formula	space group	system	theory	calculated Eg [eV]	experiment
wurtzite HgSe	-	-	HSE06	0.0	HgSe (F-43m): band gap 0.0 eV (zero-gap material)
NbS2Cl2	C2/m, #12	isolated sheet, 1L	HSE06@PBE	2.5	bulk NbS2Cl2 (C2/m): band gap 1.89 eV (single crystal, 298 K, indirect, optical absorption)
wurtzite InAs	P63mc	(11-20) surface, 4.3 Å film	PBEsol	1.7	InAs (wurtzite, P63mc): band gap 0.48 eV (nanostructure, 10 K, polarized photocurrent spectroscopy)
Al2CS	R3m, #160	(11-20)-oriented surface, 6.9 Å slab	r²SCAN	1.4	-
Hg3S2Te	P3m1	(11-20) surface, 8.5 Å film	HSE06	1.4	-
ordered SnS1.5Se0.5	Pmc21, #26	-	PBE+D3(BJ)	0.7	-
3R-InSe	-	isolated sheet, 3 ML	HSE06@PBE	1.3	InSe (gamma, layered, R3m): optical gap 1.9 eV (few layers, 2 layers, photoluminescence)
Ga13C2	-	(0001) film, about 12 Å thick, with In for the outermost Ga	revPBE	0.0	-
Au3Rb3Sb2	R-3m, #166	-	GW (G0W0 from PBE)	1.5	-
SiGe	C2/c	(100) surface, 9.6 Å film, hydrogen-capped	HSE06@PBE	1.7	Si0.5Ge0.5 (alloy, amorphous): optical gap 1.43 eV (film, hydrogenated a-Si,Ge:H, about 50 at.% Ge, magnetron sputtered, Tauc plot)
Ga2InSc3N6	P3m1, #156	-	PBEsol	1.3	-
NbP	P-6m2, #187	(11-20)-oriented surface, 6.6 Å slab	MS2	0.0	bulk NbP (non-centrosymmetric tetragonal, I41md): band gap 0 eV (metallic, no gap)
ordered Hf0.5Zr0.5O2	I-4m2, #119	-	PBEsol	4.0	-
CuSn3O4	Pmm2	sheet, 2 layers	PBE+D3+U	0.0	-
Al4RuMo	Cmmm, #65	(100)-oriented surface, 6.8 Å slab	vdW-DF-cx	0.0	-
In2C3N6	R-3c, #167	-	rev-vdW-DF2	2.2	-